{"formula": "wurtzite-stannite CZGeS", "case": "+1.6% uniaxial strain parallel to [010]", "xc": "HSEsol", "theoretical minimum vertical band gap [eV]": 1.734, "measured": "unstrained Cu2ZnGeS4 (Pmn21): smallest direct gap 2.38 eV (300 K, electrolyte electroreflectance)"}
{"formula": "B1 In3 P4", "sg": "Amm2", "xc": "HSEsol", "theoretical minimum vertical band gap [eV]": 0.671, "hole conductivity effective mass (directional harmonic mean) [m_e]": 0.175}
{"formula": "Bi1 Cs6 Sb1 Se6", "sg": "R3m", "xc": "DFT-PBEsol", "theoretical minimum vertical band gap [eV]": 1.686}
{"formula": "HfSn3O8", "sg": "Cmmm", "case": "-0.75% biaxial strain in the (100) plane", "xc": "PBE0@PBE", "theoretical minimum vertical band gap [eV]": 4.522}
{"formula": "Ge1 S3 Sn1", "sg": "P21/c", "xc": "r²SCAN0", "theoretical minimum vertical band gap [eV]": 3.284, "measured": "band gap 2.23 eV"}
{"formula": "Mg2FeH6", "sg": "Fm-3m", "xc": "PBE0", "theoretical minimum vertical band gap [eV]": 4.652, "median of the energy distribution of optical transitions [eV]": 9.838}
{"formula": "Mg4SSe3", "sg": "Pmm2", "xc": "r²SCANh", "theoretical minimum vertical band gap [eV]": 3.892}
{"formula": "Hf2 S4 Se6 Sn3", "sg": "P3m1", "case": "biaxial ε_∥ = -0.75%, (0001) plane", "xc": "B3LYP", "theoretical minimum vertical band gap [eV]": 2.126}
{"formula": "CsCl-type baria", "sg": "Pm-3m", "xc": "DFT (LDA)", "theoretical minimum vertical band gap [eV]": 1.643, "measured": "BaO (NaCl type, Fm-3m): smallest direct gap 3.98 eV (single crystal, 2 K, direct gap at X point)"}
{"formula": "BaTa2O6", "sg": "C2/m", "xc": "vdW-DF-C09", "theoretical minimum vertical band gap [eV]": 3.992, "measured": "BaTa2O6 (tetragonal, P4/mbm): band gap 3.8 eV"}
{"formula": "Ag2 Mg1 Si1 Te4", "sg": "I-4", "xc": "DFT-r2SCAN", "theoretical minimum vertical band gap [eV]": 1.304}
{"formula": "Ba3CaTe4", "sg": "P4/mmm", "xc": "WC", "theoretical minimum vertical band gap [eV]": 1.451}
{"formula": "potassium monouranate", "sg": "Cmmm", "xc": "r²SCAN+D3(BJ)", "theoretical minimum vertical band gap [eV]": 2.325}
{"formula": "C8H9NOS", "sg": "P-1", "xc": "GW (G₀W₀@r²SCAN)", "theoretical minimum vertical band gap [eV]": 6.007}
{"formula": "Be1 Se2 Zn1", "sg": "Pmc21", "xc": "rSCAN", "theoretical minimum vertical band gap [eV]": 2.911}
{"formula": "Mg4 O8 Si1 Sn1", "sg": "P3m1", "case": "+1% uniaxial strain parallel to [1-100]", "xc": "DFT-r2SCAN", "theoretical minimum vertical band gap [eV]": 3.678}
{"formula": "Al1 Ga4 In1 N6", "sg": "Cmmm", "case": "-0.8% uniaxial strain parallel to [001]", "xc": "evGW0@r²SCAN", "theoretical minimum vertical band gap [eV]": 2.415}
{"formula": "Ca1 In2 O6 Si1", "sg": "Cc", "case": "-3.6% equibiaxial strain in (001), other strain components zero", "xc": "r²SCAN0", "theoretical minimum vertical band gap [eV]": 5.189}
{"formula": "Al1 In2 Se2 Te1", "sg": "Cm", "xc": "DD-RSH-CAM", "theoretical minimum vertical band gap [eV]": 1.766}
{"formula": "Ba2LaAcO4Br2", "sg": "Amm2", "xc": "DFT-HSE06", "theoretical minimum vertical band gap [eV]": 4.493}
{"formula": "indium(II) oxide", "sg": "P41212", "xc": "DSH", "theoretical minimum vertical band gap [eV]": 4.509}
{"formula": "Ge1 P2 Pb1", "sg": "I-42d", "xc": "DFT-HSE06", "theoretical minimum vertical band gap [eV]": 0.518}
{"formula": "Al2 Ga2 Mg1 O8 Zn1", "sg": "Imm2", "case": "biaxial ε_∥ = -1%, (001) plane", "xc": "DFT-HSE06", "theoretical minimum vertical band gap [eV]": 5.535, "median of the energy distribution of optical transitions [eV]": 13.67, "total energy per atom referenced to zero strain [meV atom⁻¹]": 1.684, "half-trace of the in-plane stress tensor (compression negative) [GPa]": -2.641}
{"formula": "carbon bisulfide", "sg": "Pbcn", "case": "at 2 GPa", "xc": "HSE06+D3", "theoretical minimum vertical band gap [eV]": 3.574}
{"formula": "CaSeO3", "sg": "P21/c", "xc": "DFT-HSE06", "theoretical minimum vertical band gap [eV]": 6.051}
{"formula": "Sc1 Se3 Si1", "sg": "R-3", "case": "+4.5% equibiaxial strain in (0001), other strain components zero", "xc": "HSE06+D3", "theoretical minimum vertical band gap [eV]": 2.279, "total energy per atom referenced to zero strain [meV atom⁻¹]": 36.10, "half-trace of the in-plane stress tensor (compression negative) [GPa]": 4.852}
{"formula": "Au1 La3 O6", "sg": "P2/m", "xc": "PBEsol0", "theoretical minimum vertical band gap [eV]": 4.021}
{"formula": "Bi1 Fe1 Te1", "sg": "P21/c", "case": "lattice fixed to that of FeSbTe", "xc": "HSEsol", "theoretical minimum vertical band gap [eV]": 0.980}
{"formula": "zinc monoxide", "sg": "P3m1", "case": "biaxial ε_∥ = +1.2%, (0001) plane", "xc": "BLYP", "theoretical minimum vertical band gap [eV]": 0.890, "measured": "unstrained ZnO (P63mc): band gap 3.44 eV (0 K, direct)"}
{"formula": "C5H5NS3", "sg": "P-1", "xc": "HSE06+D3(BJ)", "theoretical minimum vertical band gap [eV]": 2.436}
{"formula": "Al1 O6 Sc1 Zn3", "sg": "R3m", "xc": "DFT-PBEsol", "theoretical minimum vertical band gap [eV]": 2.041}
{"formula": "BeSnPSb", "sg": "Cc", "xc": "DFT-HSE06", "theoretical minimum vertical band gap [eV]": 0.890, "Voigt–Reuss–Hill shear modulus [GPa]": 44.77, "Young's modulus (Voigt–Reuss–Hill average) [GPa]": 109.3, "ν_VRH": 0.221, "polycrystalline P-wave velocity [km/s]": 5.013, "transverse wave speed c_T in a polycrystalline solid [km/s]": 3.000}